First-principles data

compound; space group; case; functional; result; experimental value
tetragonal Ba(OH)Cl·2H2O; P4/nmm, No. 129; -; r2SCAN+rVV10; net magnetic moment μ 0.00 μB per atom; -
thallium indium sulfide-III; P6_3/mmc, No. 194; -; r2SCANh; heat of formation -0.72 eV atom⁻¹; -
monoclinic SnScYI2; P2/m, No. 10; -; r2SCAN meta-GGA; computed electronic band gap 0.00 eV; -
cubic sodium trifluoroberyllate; Pm-3m, No. 221; -; HSE06 hybrid DFT; computed electronic band gap 10.21 eV; -
cubic PbSc3; Pm-3m, No. 221; -; r2SCAN meta-GGA; bulk modulus B0 66 GPa; -
monoclinic Cr5TlTe2Se6; C2/m, No. 12; -; DFT (PBE); heat of formation -0.43 eV atom⁻¹; -
triclinic GaFeBaSe4; P1, No. 1; -; r2SCAN+rVV10; computed min. direct gap 1.42 eV; -
tetragonal sodium cyanate; I-4, No. 82; -; DFT (PBE); mean atomic volume 18.9 Å3/atom; -
orthorhombic PuNa2F6; Immm, No. 71; -; r2SCAN meta-GGA; "calculated density 5.50 g/cm³; ΔE vs. competing phases 7 meV atom⁻¹; E_coh per atom 4.73 eV atom⁻¹"; -
Ca2NiO2(AsO4); Cmc21; -; r2SCAN+U; "largest local moment 1.01 μB; saturation magnetization 0.00 T; magnetic energy difference ΔE = E_other − EFM (lowest-energy other order) -1 meV per magnetic atom"; -
rhombohedral AlFe4Co3O12; R3c, No. 161; -; r2SCAN linear response, Monte Carlo; linear-response Néel temperature TN 615 K; -
tetragonal PdNiCs2F6; P4/mmm, No. 123; transition: Néel; r2SCAN+U linear response; "mean-field Néel temperature T_N from linear-response theory 755 K; θCW (linear response) -495 K; magnon band width W_mag (linear-response method) 281 meV; spin-wave speed c from linear-response exchange parameters 49.4 km s⁻¹"; -
Lu2Zr3O9; P1; -; HSE06 hybrid DFT; computed electronic band gap 5.81 eV; -
cubic thallous telluride; Fm-3m, No. 225; -; r2SCAN+rVV10; mean atomic volume 38.9 Å3/atom; Tl2Te (C2/c): volume = 32.68 Å³/atom (293 K, diffraction)
Li2CoSi3; P4332; -; r2SCAN meta-GGA; net magnetic moment μ 0.00 μB per atom; -
RbEuS2; R-3m; -; DFT (PBE); "largest local moment 6.34 μB; saturation magnetization 0.60 T; magnitude of the spin polarisation of the Fermi-level density of states 100 %; magnetic energy difference ΔE = E_other − EFM (lowest-energy other order) 1 meV per magnetic atom"; -
monoclinic CoFeMn2Sb4; P2/m, No. 10; -; DFT (PBE); "largest local moment 3.20 μB; saturation magnetization 0.58 T; magnitude of the spin polarisation of the Fermi-level density of states 43 %; magnetic energy difference ΔE = E_other − EFM (lowest-energy other order) 42 meV per magnetic atom"; -
tetragonal Mn2K3F7; I4/mmm, No. 139; -; r2SCAN meta-GGA; heat of formation -2.99 eV atom⁻¹; -
triclinic Au5Ag3S4; P1, No. 1; -; r2SCAN+rVV10; heat of formation -0.07 eV atom⁻¹; -
Tl2ZnSiTe4; I-42m; -; r2SCAN+rVV10; bulk modulus B0 29 GPa; -
tetragonal AcCa2P2; I4/mmm, No. 139; -; r2SCAN meta-GGA; mean atomic volume 27.9 Å3/atom; -
K3V4F13; I4/mmm; -; r2SCAN+U; mean atomic volume 13.1 Å3/atom; -
Cu2Sb-type MnZnSb; P4/nmm; -; r2SCAN+rVV10; mean atomic volume 18.2 Å3/atom; -
trigonal CoFe2; P-3m1, No. 164; -; r2SCAN meta-GGA; "calculated density 8.24 g/cm³; ΔE vs. competing phases 49 meV atom⁻¹; E_coh per atom 4.80 eV atom⁻¹; DOS at the Fermi level 0.35 per eV per atom"; -
monoclinic VLiCl3; C2/m, No. 12; -; r2SCAN+U+rVV10; mean atomic volume 20.7 Å3/atom; -
tetragonal BiMgBa2N; P4/mmm, No. 123; -; r2SCAN+rVV10; "elastic shear modulus 31 GPa; elastic modulus 76 GPa"; -
Sr2MgMn2P2O2; I4/mmm; -; r2SCAN meta-GGA; mean atomic volume 16.8 Å3/atom; -
trigonal InRb2H3; P-3m1, No. 164; -; HSEsol; "computed min. direct gap 1.84 eV; calculated density 3.39 g/cm³; ΔE vs. competing phases 40 meV atom⁻¹"; -
LiBSe2; I-42d; ion: Li, by: vacancy; the learned potential PET-MAD (on structures that it relaxed and DFT didn't); "lithium vacancy migration energy Em (machine-learning interatomic potential) 0.29 eV; MLIP migration energy for three-dimensional vacancy-mediated Li diffusion 0.29 eV"; -
AlB2-type tantalum diboride; -; -; r2SCAN meta-GGA; mean atomic volume 9.1 Å3/atom; volume = 8.98 Å³/atom (diffraction)
hexagonal AuCaAs; P6_3/mmc, No. 194; -; r2SCAN meta-GGA; heat of formation -0.99 eV atom⁻¹; -
trigonal SrSiTeO6; P312, No. 149; -; HSE06 hybrid DFT; computed min. direct gap 5.61 eV; -